Simulation summary

Task: estimate the rev-vdW-DF2 result for a two-dimensional structure of CrCl3 (chromium trichloride) [P3212] (number of layers: 1).
Answer: cleavage energy 0.2 J/m²

Task: estimate the PBE result for the ZrVSi(100) surface [P4/nmm] (film thickness 3.7 Å).
Answer: electron work function 3.8 eV

Q: What does PET-OMAD-S+D3(BJ) (machine-learned potential) give for AlIn3P2As2 [Fmm2]?
A: The ΔH_f is -0.2 eV per atom.

Q: What does PBE give for the point defect Cu_Sn (q = 0) in Cu2ZnSnSe4 (copper zinc tin selenide) [I-42m] (supercell size: 32 atoms)?
A: The calculated energy gap between occupied and unoccupied states is 0.000 eV.

Task: estimate the PBE+D3(BJ) result for a two-dimensional structure of NbSe2 (niobium(IV) selenide) [P63/mmc] (3 monolayers).
Answer: electron work function 5.6 eV
In the lab, NbSe2 (P63/mmc) shows a work function of 5.9 eV.

Task: estimate the LDA result for the wurtzite aluminium phosphide(11-20) surface (film thickness 9.7 Å).
Answer: calculated E_g 1.8 eV
In experiments on bulk AlP (F-43m), the band gap is 2.45 eV (300 K, indirect).

Task: estimate the r2SCAN result for EuTiO3 [I4/mcm] (remark: doubtful).
Answer: electronic DOS in a window of about ±0.4 eV centered on the Fermi energy 0.830 states/eV per atom and spin polarization around the Fermi energy 74.83 %

Q: What does PBEsol give for a neutral In interstitial in GaIn3N4 [P-43m] (32-atom cell, from the pure elements) (remark: doubtful: it includes the strain energy of another functional's geometry)?
A: The defect formation enthalpy ΔH_f is 5.2 eV.

Q: What does PBE+D3(BJ) give for the point defect Sn_Ga (site 3 of 4) in Ga4TeSe2S [P3m1] (1/16 substitution)?
A: The a is 3.841 Å, the cell length c is 15.86 Å, the average nearest-neighbor distance at the 4-coordinate dopant site is 2.758 Å and the relative change in volume per atom is 0.889 %.

Q: What does PBE+D3(BJ) give for Ga2TeSe [P3m1]?
A: The bulk modulus is 30 GPa.

Task: estimate the MACE-MPA-0 (machine-learned potential) result for the (110) surface of B2 RuAl [Pm-3m] (4.2 Å film).
Answer: specific surface energy 2.3 J/m²

Q: What does PBE give for a neutral B interstitial in RuGe [Pm-3m] (32-atom cell)?
A: The calculated energy gap between occupied and unoccupied states is 0.000 eV.

Q: What does MACE-MPA-0 (machine-learned potential) give for a two-dimensional structure of BiSbS3?
A: The ΔH_f is -0.3 eV per atom.

Task: estimate the PBEsol result for GdLi [Pm-3m].
Answer: a 3.686 Å, mass density 5.443 g cm⁻³, average nearest-neighbor distance 3.192 Å and shortest interatomic contact 3.192 Å

Q: What does PBE+D3 give for the theta-aluminium oxide(100) surface [C2/m] (film thickness 17.2 Å) (remark: doubtful: it includes the strain energy of another functional's geometry)?
A: The specific surface energy is 0.9 J/m².
In experiments on Al2O3 (phase not stated), the mean surface energy is 0.905 J/m² (polycrystal).

Task: estimate the LDA result for Bi2Se [P-3m1] (remark: doubtful).
Answer: electronic DOS in a window of about ±0.4 eV centered on the Fermi energy 0.453 states/eV per atom

Task: estimate the PBE+D3(BJ) result for the point defect N_S (next to 3 Mo) in TaMoS4 [P-6m2] (1/16 substitution).
Answer: a 3.215 Å, cell length c 12.00 Å, average nearest-neighbor distance at the 3-coordinate dopant site 2.011 Å and relative change in volume per atom -0.849 %

Q: What does MACE-MPA-0 (machine-learned potential) give for Ta2WMoAl12 [Pmmm]?
A: The ΔH_f is -0.3 eV per atom.

Q: What does optB88-vdW give for the point defect V_Ac (q = 0) in AcH2 (actinium dihydride) [Fm-3m] (48-atom cell, H-rich growth conditions) (remark: doubtful: it includes the strain energy of another functional's geometry)?
A: The defect formation enthalpy ΔH_f is 1.1 eV.

Task: estimate the WC result for the HfTa2Si6(001) surface [C222] (film thickness 6.6 Å) (remark: doubtful: it includes the strain energy of another functional's geometry).
Answer: specific surface energy 2.6 J/m²

Q: What does r2SCAN give for the (10-11) surface of Sn4As3 [R-3m] (7.0 Å film) (remark: doubtful)?
A: The electronic DOS in a window of about ±0.2 eV centered on the Fermi energy is 0.264 states/eV per atom.

Task: estimate the PBEsol result for chalcopyrite-type copper indium ditelluride.
Answer: calculated minimum direct band gap 0.165 eV
Experimentally, CuInTe2 (I-42d) has a band gap of 0.95 eV.

Q: What does r2SCAN give for ScGeBiTe4 [R3m]?
A: The m_h* (harmonic average over directions) is 0.336 m_e.

Task: estimate the PBEsol result for the Li2TaNbO6(010) surface [Amm2] (film thickness 13.1 Å).
Answer: specific surface energy 0.2 J/m²